Crystal	Symmetry	System	Functional	Result	measured
SnSi3	Pmmn	-1.5% biaxial strain in the (010) plane	HSE06 hybrid DFT	lowest zone-centre optic mode frequency (negative when imaginary) 75.35 cm⁻¹	-
Sc2Ge2Se7	C2/m	-	DFT (PBEsol)	calculated band gap 0.0 eV	-
CuIrS2	R-3m	-	PET-OMat-S (machine-learned potential)	average volume per atom 19 Å3/atom	-
HfMnCoRh	F-43m	-	mBEEF	average volume per atom 15 Å3/atom	-
LaScO2Te	I4mm	-	LDA (VWN)	average electron effective mass 1.38 m_e	-
NbMoSeTe3	P3m1	ε_biax = +1.5% in the (0001) plane	DFT-LDA	density of states within about 0.2 eV of the Fermi energy 0.609 states/eV per atom; largest local magnetic moment (spin contribution) 0.001 Bohr magnetons	-
Ca2Co4B4ON	Cmmm	-	r2SCAN meta-GGA	density of states within about 0.4 eV of the Fermi energy 0.507 states/eV per atom; isotropic shear modulus μ (Hill approximation) 99.01 GPa; E_VRH 254.2 GPa; maximum zone-centre phonon frequency ω_max of the modelled cell 1157 cm⁻¹; formation energy referenced to the I4/mmm phases of CaCo2B2N and CaCo2B2O -0.722 meV atom⁻¹; νH 0.284	-
ordered Zn0.25Cd0.75S0.25Se0.5Te0.25	Amm2	-	HSE06 hybrid DFT	calculated band gap 0.9 eV	-
ScRhCuZn	F-43m	-	PET-OMAD-S (machine-learned potential)	bulk modulus B 133 GPa	-
monoclinic Y2O3	C2/m	+1.5% uniaxial strain along [100]	r2SCAN meta-GGA	calculated minimum direct band gap 4.765 eV	unstrained Y2O3 (Ia-3): band gap = 5.5 eV
Rb2TeO3	P321	-	HSE06 hybrid DFT	average volume per atom 24 Å3/atom	Rb2TeO3 (C2/m): volume = 22.73 Å³/atom (diffraction)
Sc2SnSb	R-3m	-	HSE06 hybrid DFT	calculated band gap 0.0 eV	-